DFT results

The (110) surface of Ge3Se4 (C2/m) (3.6 Å slab) was studied in PET-OMAD-S (machine-learned potential), where its specific surface energy equals 0.3 J m⁻². The (110) surface of AuInSn (F-43m) (11.7 Å slab) was studied in DFT-LDA, where its specific surface energy equals 0.8 J m⁻². The (100) surface of ZrTaCoSi2 (I-4m2) (3.8 Å slab) was studied in DFT (PBEsol), where its mean nearest-neighbour distance equals 2.459 Å, its slab thickness d between the centres of the outermost atoms equals 3.019 Å and its shortest interatomic distance d_min equals 2.360 Å. Within HSEsol, the (110) surface of V5Cr4 (I4/mmm) (6.1 Å slab) is found to have a vacuum work function of 5.0 eV. In experiments on undoped CaTa4O11 (P6322), the band gap is 4.4 eV (powder). Within r2SCAN meta-GGA, a vanadium atom occupying a tantalum lattice site (site 2 of 2) in calciotantite (CaTa4O11) (substitution level 1/8) is found to have a calculated widest gap in the density of states around E_F of 2.438 eV and a calculated electronic gap between occupied and empty levels of 2.438 eV. A zinc atom occupying an iron lattice site in FeB (Cmcm) (substitution level 1/12) was studied in v2-sregTM, where its density of states within about 0.4 eV of the Fermi energy equals 0.570 states/eV per atom, its spin polarization near the Fermi level equals -36.00 %, its total magnetization of the cell equals 10.04 Bohr magnetons and its largest local magnetic moment (spin contribution) equals 1.192 Bohr magnetons. Within HSE06 hybrid DFT, the (100) surface of Ba2VS4 (I4/mmm) (11.5 Å slab) is found to have a calculated band gap E_g of 0.0 eV. Within r2SCAN meta-GGA, a neutral boron interstitial in Ta4CuTe4Se4 (I-4m2) (26-atom simulation cell) is found to have a density of states within about 0.4 eV of the Fermi energy of 0.356 states/eV per atom.